compound & method & Voigt–Reuss–Hill shear modulus [GPa] & Hill Young's modulus EH [GPa] & C11 [GPa] & C12 [GPa] & C44 [GPa] & isotropic Poisson ratio (VRH) & experiment \\
\hline
rock-salt LiCl & DFT-PBEsol & 23.88 & 58.49 & 64.10 & 21.04 & 25.59 & 0.225 & shear modulus = 20.04 GPa (rock salt, 300 K, Hill average of measured single-crystal constants, ultrasonic pulse), Young's modulus = 47.97 GPa (NaCl structure, polycrystal, 298 K, Voigt-Reuss-Hill average of single-crystal constants, from single-crystal elastic constants), C11 = 49.4 GPa (single crystal, 300 K), C12 = 22.8 GPa (rock-salt, single crystal, 298 K), C44 = 25 GPa (cubic, 298 K), Poisson's ratio = 0.245 (298 K) \\